Calculated properties

Ga2PbBr6 (R3), (0001) biaxial strain, ε = -1.5% / rVV10 / computed minimum direct band gap 2.156 eV
La2TaNb3Ir4 (C222) / OFR2 / volume 21 Å³/atom
BeCu2GeTe2Se2 (C2) / DFT-HSE06 / volume 23 Å³/atom
zinc-blende BeSe (F-43m) / PET-OMAD-S (machine-learned potential) / volume 17 Å³/atom
CaInGe (P3m1) / BEEF-vdW / E_f -0.3 eV per atom
AgAlSiS4 (I-4), (001) biaxial strain, ε = -0.5% / DFT-PBEsol / ΔE vs. the undeformed cell 0.121 meV atom⁻¹ / direction-averaged in-plane stress σip (positive for tension) -0.182 GPa
MgCdB4C4 (P2/m) / DFT-PBEsol / me* 0.53 m_e
SrInSiH (P3m1) / DFT-PBEsol (remark: without LO-TO splitting) / highest-frequency Γ mode without LO–TO splitting 1005 1/cm
Ba2RuTaO6 (Fm-3m) / DFT-r2SCAN / E_f -2.7 eV per atom
InGa3NAs3 (Pm) / r2SCAN+D3(BJ) / volume 20 Å³/atom
Ag8Ge (I4/mmm) / r2SCAN+D3(BJ) / E_f 0.1 eV per atom
InAl3N2As2 (P3m1) / optB86b-vdW / volume 18 Å³/atom
SrPbN2 (I-42d) / DFT-r2SCAN / hole effective mass (harmonic mean over directions) 0.565 m_e
TaP (I4_1md), (001) in-plane biaxial strain of +1.6%, no out-of-plane cell relaxation / DFT-PBEsol / computed band gap 0.0 eV [experimental value: unstrained TaP (I41md): band gap = 0 eV (metallic, no gap)]
Sc5TiW2Zn4 (I4mm) / r2SCAN+D3(BJ)-ATM / volume 18 Å³/atom
YCO (C2/m), on the lattice of LaCO / AM05 / computed band gap 3.5 eV